Simulation summary

Calculations on ZnTe in F-43m, no. 216 with PBE+D3 yield an electronic dielectric constant of 8.88. When ZnTe (F-43m) is measured, the electronic permittivity is 7.28 (sphalerite).
Calculations on wurtzite ZnO with optB88-vdW (remark: without LO-TO splitting) yield a highest-frequency Γ mode without LO–TO splitting of 521 1/cm. In the lab, it shows a highest zone-centre phonon of 552 cm⁻¹ (the silent B1 mode, at 10 K, by inelastic neutron scattering, on a single crystal).
Calculations on A15 Mo3Ga in Pm-3n, no. 223 with MS2 yield a cell volume per atom of 14.9 Å³ per atom. When it is measured, the volume is 15.06 Å³/atom (40 K, diffraction).
Calculations on stannite Cu2CoSnS4 with HSE06+D3 (remark: D3 may have made this false; without LO-TO splitting) yield a highest-frequency Γ mode without LO–TO splitting of 375 1/cm.
Calculations on LiOH in P4/nmm, no. 129 with DFT (LDA) yield a formation energy per atom of -1.77 eV per atom. Measurements on it find a formation enthalpy of -487.2 kJ/mol, or -1.683 eV/atom (tetragonal, 298 K).
Calculations on half-Heusler HfCoSb with DFT-PBE yield an isotropic shear modulus of 82.3 GPa, an effective isotropic Young modulus Y of 207 GPa, an isotropic transverse contraction ratio of 0.256, a C11 of 272 GPa, a C12 of 75.3 GPa and a C13 of 75.3 GPa. Experiment gives it a Young's modulus of 192 GPa (half-Heusler, polycrystal, PEM).
With DFT-PBEsol, we obtain for Ag2CrO4 in Pnma, no. 62 an a of 9.912 Å, a unit-cell parameter b of 6.874 Å and a c lattice constant of 5.489 Å. In the lab, it shows a = 10.065, b = 7.013, c = 5.538 Å (powder X-ray diffraction, on the paper's own axes).
With HSE06+D3, we obtain for MoOCl2 in C2/m a cell volume per atom of 18.6 Å³ per atom.
Calculations on Hf2SnC MAX phase with vdW-DF2 yield a C33 of 221 GPa, a C44 of 73.9 GPa and a C66 of 71.4 GPa.
Calculations on C14 ZrAl2 with LAK yield an a of 5.312 Å and a c lattice constant of 8.792 Å. When it is measured, a = 5.282, c = 8.748 Å (Zn2Mg type).
With BLYP, we obtain for CsCl-type PdIn a formation energy per atom of -0.38 eV per atom. Experimentally, it has a formation enthalpy of -122.8 kJ/mol, or -0.6364 eV/atom (powder, 320 K, liquid-tin solution calorimetry).
With HISS, we obtain for monoclinic Cu2GeS3 (structure from r2SCAN relaxation) a theoretical minimum direct band gap of 1.67 eV. Experimentally, it has a band gap of 1.65 eV (powder, 295 K, quantum-efficiency edge).
With MS2, we obtain for Li2MoO3(TeO3) in P21/c, no. 14 a cell volume per atom of 12.1 Å³ per atom. In the lab, it shows a volume of 12.17 Å³/atom (293 K, diffraction).
Calculations on B2 TiNi in Pm-3m with vdW-DF3-opt2 yield an isotropic shear modulus of 26.6 GPa, an effective isotropic Young modulus Y of 75.8 GPa, an isotropic transverse contraction ratio of 0.427, a C11 of 187 GPa, a C12 of 165 GPa and a C13 of 165 GPa. As measured, it has a Young's modulus of 83 GPa (austenite), a Poisson's ratio of 0.33 (austenite), a C11 of 180 GPa (B2) and a C12 of 150 GPa (B2). As measured, TiNi (phase not stated) has a shear modulus of 27 GPa (parent (austenite) phase).
With DFT-HSE06, we obtain for Ba3Ta2Se9 in P21/c, no. 14 (geometry optimized at the r²SCAN+rVV10 level) a theoretical minimum direct band gap of 1.92 eV. In the lab, it shows a band gap of 1.6 eV (monoclinic Ba3TM2Se9 type, powder, 298 K, UV-vis diffuse reflectance).
Calculations on AuTeI in P21/c, no. 14 with r2SCAN, corrected for spin-orbit coupling yield a formation energy per atom of -0.16 eV per atom.
With DFT-r2SCAN, we obtain for monoclinic Cu6Sn5 a bulk modulus of 93 GPa. When Cu6Sn5 (C2/c) is measured, the bulk modulus is 84.4 GPa (ultrasonic pulse-echo).
With HSE06+D3, we obtain for Ta4AlC3 MAX phase (remark: the same as without the splitting, since it is a metal in HSE06+D3) a highest zone-centre mode frequency (LO/TO splitting included) of 727 1/cm.
Calculations on green phase BaTm2CuO5 with HSE06+D3 yield an a of 11.891 Å, a unit-cell parameter b of 5.539 Å and a c lattice constant of 6.959 Å. In the lab, it shows a = 12.095, b = 5.6, c = 7.06 Å (diffraction, on the paper's own axes).
With vdW-DF-cx, we obtain for beta-LiGaO2 a bulk modulus of 89 GPa.
With B3LYP, we obtain for Mn7SiO12 in I41/acd an isotropic shear modulus of 72.9 GPa, an effective isotropic Young modulus Y of 193 GPa, an isotropic transverse contraction ratio of 0.322, a C11 of 274 GPa, a C12 of 123 GPa and a C13 of 129 GPa.
With PBE+D3, we obtain for K2ZnSn2Se6 in P4/ncc, no. 130 an a of 8.119 Å and a c lattice constant of 19.542 Å. Measurements on K2ZnSn2Se6 (P4/ncc) find a = 8.151, c = 19.57 Å (293 K, diffraction).
Calculations on Co2Al5 in P63/mmc with r2SCAN+D4 yield a Co spin moment of 0.00 μB.
Calculations on CuAl2-type FeGe2 with LAK yield a cell volume per atom of 15.2 Å³ per atom.
With BLYP, we obtain for Ag2WO4 in Pnn2 (remark: the highest polar mode's) a TO(Γ) frequency of 841 1/cm.
With PBE+D3, we obtain for calcite-type MnCO3 (remark: D3 may have made this false) a Mn spin moment of 4.16 μB. In experiments on MnCO3 (R-3c), the ordered moment is 5 μB (calcite, for Mn).
Calculations on L12 ScPt3 with DFT-PBEsol yield a cell volume per atom of 15.4 Å³ per atom. When it is measured, the volume is 15.45 Å³/atom (diffraction).
With HSEsol, we obtain for otavite (CdCO3) a bulk modulus of 111 GPa. In the lab, CdCO3 (R-3c) shows a bulk modulus of 97 GPa.
With DFT-HSE06, we obtain for rock-salt RbI in Fm-3m a theoretical minimum direct band gap of 4.76 eV. As measured, it has a band gap of 6.1 eV (rocksalt).
With vdW-DF-cx, we obtain for D03 Fe3Al an a of 5.678 Å. Experimentally, Fe3Al (Fm-3m) has a = 5.812 Å (cubic).
With DFT (LDA), we obtain for cubic perovskite KNiF3 a bulk modulus of 102 GPa. As measured, it has a bulk modulus of 85.07 GPa (cubic perovskite, 298 K, adiabatic, from single-crystal elastic constants, ultrasonic pulse).
Calculations on ReB4 in P63/mmc, no. 194 with PBE+D3 yield an a of 2.910 Å and a c lattice constant of 10.779 Å. In experiments on ReB4 (P63/mmc), a = 2.93, c = 10.815 Å (hexagonal, puckered boron layers linked by B2 dumbbells, 300 K, synchrotron powder XRD).